Crystal & Symmetry & System & Theory & Remark & Result & expt. \\
\hline
alpha-LiAlO$_2$ & R$\bar{3}$m & 12 GPa & LDA (VWN) & - & directionally averaged hole effective mass (harmonic mean) 1.681 m0 & - \\
YSc$_7$N$_8$ & P2/m & (001) biaxial strain, ε = -1.5% & revPBE & - & E(ε) − E(0) 7.534 meV/atom; mean in-plane stress σ$_∥$ (positive = tensile) -6.820 GPa & - \\
GeSe & - & 2D slab, +3% equibiaxial in-plane strain & PET-OMat-S (machine-learned potential) & without LO-TO splitting & ω$_{max}$(Γ) 237 cm⁻¹ & - \\
wurtzite AlSb & P63mc & -2% biaxial strain in the (10-10) plane & HSE06@PBE & - & calculated E$_{gap}$ 1.3 eV & unstrained AlSb (sphalerite, F-43m): band gap 1.58 eV (300 K, indirect) \\
pyrochlore Bi$_2$Os$_2$O$_7$ & - & (001) biaxial strain, ε = -0.75% & r2SCAN meta-GGA & - & E(ε) − E(0) 1.572 meV/atom; mean in-plane stress σ$_∥$ (positive = tensile) -2.419 GPa & - \\
alpha-quartz GeO$_2$ & - & - & DFT (PBE) & without LO-TO splitting & ω$_{max}$(Γ) 882 cm⁻¹ & highest zone-centre phonon 960 cm⁻¹ (Raman) \\
ordered InTe$_{0.5}$S$_{0.5}$ & R$\bar{3}$m & - & DFT (PBE) & - & volume 27 Å3/atom & - \\
rock-salt ScN & Fm-3m & - & DFT (PBEsol) & without LO-TO splitting & ω$_{max}$(Γ) 305 cm⁻¹ & ScN (Fm-3m): highest zone-centre phonon 340.7 cm⁻¹ (film, spectroscopic ellipsometry) \\
Pt$_2$Pd$_2$GeSi$_3$ & Pm & -2.4% uniaxial strain parallel to [100] & SCAN & - & DOS within ~0.2 eV of E$_F$ 0.258 states/eV per atom & - \\
ordered Na$_{0.5}$Li$_{0.5}$S & P3m1 & (0001) biaxial strain, ε = +1% & DFT (PBEsol) & - & lattice parameter along the a axis 4.263 angstrom; c-axis lattice parameter 9.807 angstrom; volumetric mass density 2.024 g/cm3; average nearest-neighbor distance 2.453 angstrom; shortest Na nearest-neighbour distance 2.688 angstrom; longest center-to-vertex distance in the Na coordination polyhedron 2.877 angstrom & - \\
MnFe & Pm$\bar{3}$m & +1.5% uniaxial strain parallel to [111] & WC & - & DOS within ~0.2 eV of E$_F$ 1.138 states/eV per atom; ⟨v$_F$⟩ 3.070 10⁵ m/s; spin polarization near the Fermi level 53.10 %; highest spin moment of any atom 1.634 Bohr magnetons & - \\
NaMo3Se3 & P63/m & -0.5% biaxial strain in the (11-20) plane & SevenNet-0 (machine-learned potential) & - & E(ε) − E(0) 0.335 meV/atom; mean in-plane stress σ$_∥$ (positive = tensile) -0.503 GPa & - \\